First-principles data

Calculations on In5GaP3As3 (Cm) with PBEsol yield a density ρ of 5.153 g/cc, a mean nearest-neighbor separation of 2.517 Å, a cell parameter a of 15.52 Å, a b lattice parameter of 4.173 Å, a c lattice constant of 9.942 Å and a ∠(a, c) of the conventional cell of 105.7 deg.
Calculations on Nb substituting for W (site 4 of 4) in W4S5Se3 (P3m1) (1 in 12) with PBE+D3(BJ) yield a cell parameter a of 3.212 Å, a c lattice constant of 24.60 Å, a ⟨d⟩ from the doped site to its 6 NNs of 2.497 Å and a relative change in volume per atom of 0.295 %.
With LDA, we obtain for monoclinic In<sub>5</sub>GaAs<sub>2</sub>P<sub>4</sub> (Pm) (remark: doubtful: the gap is so narrow that the bands may be inverted) a conduction-band effective mass of 0.03 m₀.
With PBEsol, we obtain for the (100) surface of MgZn4O5 (I-4) (10.8 Å film) a specific surface energy of 1.73 J/m2.
Calculations on the (010) surface of TiGeO4 (Cmmm) (6.4 Å film) with MACE-MPA-0 (machine-learned potential) yield a specific surface energy of 0.58 J/m2.
With PBE, we obtain for o-hafnia (Pca2<sub>1</sub>) a cell volume per atom of 11.3 Å^3/atom. Experiment gives HfO2 (P21/c) a volume of 11.53 Å³/atom (diffraction).
With r2SCAN, we obtain for the (001) Ti₂WNbO₈ surface (Immm, No. 71) (10.2 Å film) a D(E) averaged from about 0.2 eV below to about 0.2 eV above E<sub>F</sub> of 0.635 states/eV per atom.
Calculations on a neutral Ca vacancy in CaSeO4 (I41/a) (24-atom cell, from the pure elements) with PBEsol yield a formation energy E<sub>f</sub> of 11.14 eV.
With HSE06@PBE, we obtain for monoclinic zirconium dioxide(0 1 0) (P2<sub>1</sub>/c) (10.5 Å thick film) a CBM depth below vacuum of 1.32 eV. Experimentally, ZrO2 (phase not stated) has an electron affinity of 2.07 eV.
With PBE, we obtain for chalcopyrite copper aluminum telluride(1 1 0) (4.3 Å thick film) a CBM depth below vacuum of 3.62 eV.
Calculations on rock-salt strontium selenide (Fm-3m) with LDA yield a conduction-band effective mass of 0.35 m₀.
Calculations on monoclinic Ag<sub>2</sub>As<sub>2</sub>S<sub>3</sub>Te<sub>3</sub> (Cm) with PBE yield a D(E) averaged from about 0.4 eV below to about 0.4 eV above E<sub>F</sub> of 0.328 states/eV per atom.
With PBE, we obtain for monoclinic molybdenum tetraphosphide(0 0 1) (C2/c) (5.5 Å thick film) a specific surface energy of 1.01 J/m2.
With PBEsol, we obtain for neutral In<sub>Al</sub> (site 2 of 2) in trigonal In<sub>2</sub>AlN<sub>3</sub> (P3m1) (36-atom cell, μ<sub>i</sub> = μ<sub>i</sub>(pure element)) a formation energy E<sub>f</sub> of 2.23 eV.
With PBE+D3(BJ), we obtain for neutral V<sub>W</sub> (site 1 of 3) in monoclinic MoW<sub>3</sub>Te<sub>8</sub> (Pm) (supercell of 24 atoms) a D(E) averaged from about 0.4 eV below to about 0.4 eV above E<sub>F</sub> of 0.463 states/eV per atom.
With r2SCAN, we obtain for monoclinic Ni<sub>2</sub>PAs (C2/m) a calculated electronic band gap of 0.00 eV.
With optB88-vdW, we obtain for hexagonal ThIr<sub>3</sub>B<sub>2</sub> (P6/mmm) a D(E) averaged from about 0.4 eV below to about 0.4 eV above E<sub>F</sub> of 0.375 states/eV per atom.
With LDA, we obtain for triclinic HfTiW<sub>2</sub>O<sub>8</sub> (P1) (remark: doubtful: it includes the strain energy of another functional's geometry) a mixing enthalpy with respect to Pc HfWO<sub>4</sub> and Pc TiWO<sub>4</sub> of 3.441 meV/atom.
With PET-OMat-S (machine-learned potential), we obtain for orthorhombic bismuth selenochloride (Pnma) a ΔH<sub>f</sub> of -0.76 eV/atom.
With PBEsol, we obtain for the (100) surface of tetragonal LaC2 (I4/mmm) (9.7 Å film) a work function Φ of 2.90 eV.
With PBE+D3(BJ), we obtain for a 2D slab of Hf₂SSeTe₂ (Cm) (4 layers) a D(E) averaged from about 0.2 eV below to about 0.2 eV above E<sub>F</sub> of 0.161 states/eV per atom.
Calculations on orthorhombic CoFe(0 1 0) (Cmmm) (15.9 Å thick film) with PBEsol yield a D(E) averaged from about 0.2 eV below to about 0.2 eV above E<sub>F</sub> of 0.927 states/eV per atom, a spin polarization near the Fermi level of -62.65 % and a maximum local spin moment of 2.788 μB.
With PBEsol, we obtain for cubic MgZn<sub>3</sub>O<sub>4</sub> (Pm-3m) a cell volume per atom of 9.6 Å^3/atom.
Calculations on neutral Se<sub>Te</sub> in trigonal Mo<sub>2</sub>Se<sub>3</sub>Te (P3m1) (supercell of 24 atoms) with rev-vdW-DF2 yield a mean outward displacement of first-shell atoms from the defect site of -0.033 Å and a largest displacement magnitude among host-lattice atoms of 0.033 Å.